Computed values

[GW (G₀W₀@PBEsol)] PbZrCaSrO6 [#146], -0.8% axial strain in the [1-100] direction: calculated minimum vertical band gap = 3.753 eV
[GGA-PBEsol] BiCaO3 [#146]: calculated minimum vertical band gap = 1.944 eV
[HSE12s] ordered Na0.5Li0.5BeSb [#164]: calculated minimum vertical band gap = 2.072 eV
[GGA-PBEsol] ordered Ga0.75Al0.25P [#160], -1.6% axial strain in the [0001] direction: calculated minimum vertical band gap = 1.487 eV
[PBEsol+U] ordered HfSi0.5Ge0.5O4 [#21]: calculated minimum vertical band gap = 3.398 eV
[HSE] Al2Ga5As4Sb3 [#160], (10-10) biaxial strain, ε = -1.5%: calculated minimum vertical band gap = 0.269 eV, elastic strain energy = 5.151 meV per atom, mean biaxial stress (tension positive) = -2.172 GPa
[SOGGA11] Li2SiS3 [#36]: calculated minimum vertical band gap = 3.373 eV
[LDA] ordered Cd0.8Hg0.2S [#119]: calculated minimum vertical band gap = 0.775 eV
[GGA-PBEsol] hexagonal Ga2S3, (0001) biaxial strain, ε = +2%: calculated minimum vertical band gap = 1.736 eV [expt.: unstrained Ga2S3 (Cc): band gap 2.8 eV]
[HSE] PdCs2ClBr3 [#38]: calculated minimum vertical band gap = 2.906 eV
[HSE] Ga4GeO4 [#82]: calculated minimum vertical band gap = 2.112 eV
[GLLB-SC] MgO [Fm-3m], +1.6% uniaxial strain along [110], other dimensions held: calculated minimum vertical band gap = 8.048 eV [expt.: unstrained MgO (rock-salt, Fm-3m): band gap 8.0 eV (approximate value)]
[B1WC] GaAl2Sb3 [Pmn21]: calculated minimum vertical band gap = 1.660 eV
[HSE] InGa5P5As [P3m1]: calculated minimum vertical band gap = 1.752 eV
[GGA-PBEsol] MgLiCuSnS4 [I-4], +1% biaxial strain in the (001) plane: calculated minimum vertical band gap = 0.938 eV
[HSE] open-framework Si (Si24): calculated minimum vertical band gap = 1.145 eV [expt.: smallest direct gap 1.51 eV (single crystal, optical absorption)]
[HSE] Sc3AlO6 [#146]: calculated minimum vertical band gap = 6.388 eV, hole effective mass mh* harmonically averaged over directions = 1.251 mₑ
[HSEsol] Ag2S [#63]: calculated minimum vertical band gap = 2.195 eV [expt.: Ag2S (monoclinic phase I (distorted anti-PbCl2 type), P21/c): band gap 0.9 eV (synchrotron IR transmission)]
[N12] Au2BaP4 [#70], (010) biaxial strain, ε = +2%: calculated minimum vertical band gap = 0.687 eV
[SCAN0] ordered Ge0.125Si0.875 [#38]: calculated minimum vertical band gap = 2.009 eV
[HSE] AuCaF5 [#2], +1% biaxial strain in (001), no Poisson relaxation: calculated minimum vertical band gap = 4.567 eV
[DD-RSH-CAM] Cs2LiRhCl6 [P-3m1]: calculated minimum vertical band gap = 6.026 eV
[DD-r²SCANH] cinnabar (HgS) [#154]: calculated minimum vertical band gap = 2.389 eV [expt.: band gap 2.0 eV (red form)]
[HSE] TaGaO4 [#216]: calculated minimum vertical band gap = 6.390 eV
[r²SCAN] CdPb6Se7 [#139]: calculated minimum vertical band gap = 0.803 eV
[HSE] HgCd2S2Te [#44], (010) biaxial strain, ε = -1.5%: calculated minimum vertical band gap = 0.845 eV, elastic strain energy = 3.358 meV per atom, mean biaxial stress (tension positive) = -1.253 GPa
[HISS] SnHf2S2Se4 [#156], +3% biaxial strain in (0001), no Poisson relaxation: calculated minimum vertical band gap = 2.415 eV
[HSE] Ag3PS4 [#31]: calculated minimum vertical band gap = 2.208 eV [expt.: band gap 2.43 eV (powder, diffuse reflectance)]
[HSE12s] zincblende BeS [#216], +2% [110] uniaxial strain, lateral dimensions fixed: calculated minimum vertical band gap = 6.689 eV
[GGA-PBEsol] KVOBr3Cl [P1]: calculated minimum vertical band gap = 0.877 eV
[r²SCAN] SnMgAsP [#24], fixed MgGeAsP cell: calculated minimum vertical band gap = 1.399 eV
[GGA-PBEsol] NbBiO4 [#15], (001) biaxial strain, ε = +2%: calculated minimum vertical band gap = 2.723 eV [expt.: unstrained NbBiO4 (P-1): band gap 3.36 eV (powder, diffuse reflectance)]